Relaxed structures from a DFT study of interstitial H in SiC (F-43m)

They can include metastable forms and reference structures, such as a clean host or a free molecule. Learned potentials proposed many of the starting structures, and made any amorphous part.

A periodic cell (C36HSi36, charge +1), relaxed in r2SCAN with forces of up to 0.19 eV/Å left:
73
Lattice="0 -4.3567 8.7134 8.7134 0 4.3567 -4.3567 8.7134 0" pbc="T T T"
Si 0.012 0.012 0.014
C 1.102 1.096 1.101
C -1.077 3.28 1.101
Si 2.191 0.014 2.196
Si 0.021 2.196 2.184
Si -2.16 4.387 2.179
Si 2.189 4.371 2.189
Si 0.014 6.552 2.192
C 1.096 -1.073 3.283
C -1.082 1.113 3.282
C 3.278 1.104 3.284
C 1.103 3.284 3.278
C -1.077 5.464 3.278
C 3.297 5.454 3.268
C 1.104 7.636 3.279
Si -2.133 2.292 4.312
Si 0.021 0.019 4.374
Si 4.368 0.012 4.368
Si 2.191 2.197 4.369
Si 6.552 2.177 4.382
Si 0.023 4.385 4.363
Si 4.367 4.371 4.382
Si -2.166 6.552 4.369
Si 2.195 6.554 4.367
C 3.28 -1.076 5.456
C 1.1 1.106 5.456
C 5.454 1.101 5.461
C -1.072 3.292 5.458
C 3.276 3.285 5.46
C -3.256 5.459 5.456
C 1.111 5.461 5.454
C 5.456 5.466 5.458
C 3.28 7.64 5.46
Si 4.368 -2.169 6.539
Si 2.183 0.009 6.538
Si 6.541 0.015 6.541
Si 0.015 2.191 6.546
Si 4.363 2.194 6.539
Si -2.162 4.381 6.546
Si 0.019 -2.172 6.552
Si 2.187 4.371 6.552
Si 4.366 6.553 6.551
C 1.1 -1.078 7.636
C 5.449 -1.074 7.638
C 3.265 1.106 7.624
C -3.244 3.277 7.63
C 1.095 3.28 7.637
C 5.447 3.302 7.619
C -1.075 5.458 7.635
C 3.274 5.465 7.639
C -1.075 1.106 7.65
Si 2.185 -2.174 8.722
Si 6.537 -2.173 8.729
Si 0.024 0.01 8.736
Si 4.298 -0.02 8.687
Si -2.163 2.198 8.738
Si 2.184 2.19 8.722
Si 0.009 4.368 8.727
Si 4.366 4.383 8.722
H 6.284 0.505 9.265
C 5.458 -3.26 9.816
C 3.27 -1.086 9.817
C 7.628 -1.074 9.826
C 1.103 1.104 9.817
C 5.465 1.074 9.773
C -1.079 3.283 9.82
C 3.295 3.268 9.806
Si 4.365 -2.176 10.906
Si 4.364 2.216 10.928
Si 2.192 4.366 10.907
Si 6.585 -0.042 11.01
C 7.637 -3.259 11.993
C 5.449 -1.09 12.014
